First-principles data

According to DFT-LDA, SbGaO2S in No. 99 has a K_0 of 113 GPa. At the mBJ level, GeZrO3 in No. 221 shows a median photon energy hν for optical transitions of 5.481 eV. At the DFT-LDA level, Ti2PtPdGa2 in P-6m2 (remark: doubtful: it includes the strain energy of another functional's geometry) shows a formation energy per atom of -0.78 eV atom⁻¹. At the EAM (force field) level, Ni2CuAl4 in R3m (remark: doubtful: it relaxed to a cell whose proportions differ from the given one's by over 8%) shows a K_0 of 83 GPa. At the hybrid DFT (HSE06) level, Cd2CoHgTe4 in Pmm2 shows a net magnetization of 0.00 μB/atom. At the hybrid DFT (HSE06) level, ZnCu2GeS3Te in No. 1 (pressure: 2 GPa) shows a unit-cell parameter a of 6.674 Å, a length of lattice vector b of 6.721 Å, a lattice parameter c of 7.691 Å, a crystallographic density D_x of 5.013 g/cm3, an average nearest-neighbor distance ⟨d_NN⟩ of 2.307 Å and a shortest Cu–neighbor distance in the first coordination shell of 2.242 Å. At the MS0 level, Mg7CdS6Se2 in No. 156 (+1% (0001) biaxial strain) shows a theoretical band gap of 3.05 eV. At the HSE06+D3 level, SeS in No. 1 shows a theoretical band gap of 2.65 eV. At the DFT (r2SCAN) level, Pb2AlTaO6 (lead aluminum tantalum oxide) in No. 123 (P4/mmm ordering, 33% unlike pairs) shows an atomic volume of 12.2 Å3/atom. According to hybrid DFT (HSE06), Li3SbS3 in No. 148 (+2% (0001) biaxial strain, out-of-plane dimension fixed) has a theoretical band gap of 2.82 eV. At the DFT (r2SCAN) level, FeSeO in No. 14 (pressure: 5 GPa) shows a theoretical direct band gap of 1.237 eV. At the mBEEF level, KLiAuAs (potassium lithium gold arsenide) in No. 160 (using the KLiTlAs cell parameters) shows an electronic density of states near the Fermi level (within about 0.2 eV) of 0.159 states/eV per atom and a ⟨v_F⟩ of 4.830 10⁵ m/s. According to r2SCAN+SOC, Ta2RuGe2 (tantalum ruthenium germanide) in No. 127 has an atomic volume of 15.9 Å3/atom. According to DFT (r2SCAN), Mo2In2C (molybdenum indium carbide) in No. 194 has a crystallographic density D_x of 8.633 g/cm3, an average nearest-neighbor distance ⟨d_NN⟩ of 2.409 Å, a unit-cell parameter a of 3.160 Å, a lattice parameter c of 19.28 Å and a ⟨d⟩ from the In site to its 10 NNs of 3.059 Å. At the hybrid DFT (HSE06) level, PbMgZn2Te4 (lead magnesium zinc telluride) in No. 156 shows an atomic volume of 34.0 Å3/atom. At the mBEEF level, MnN in I4/mmm (+2% biaxial strain in the (100) plane) shows an electronic density of states near the Fermi level (within about 0.4 eV) of 0.300 states/eV per atom and a maximum local spin moment of 3.526 Bohr magnetons. As measured, unstrained MnN (theta-MnN, tetragonally distorted NaCl type, I4/mmm) has an ordered moment of 3.3 μB (for Mn, 300 K, neutron powder diffraction).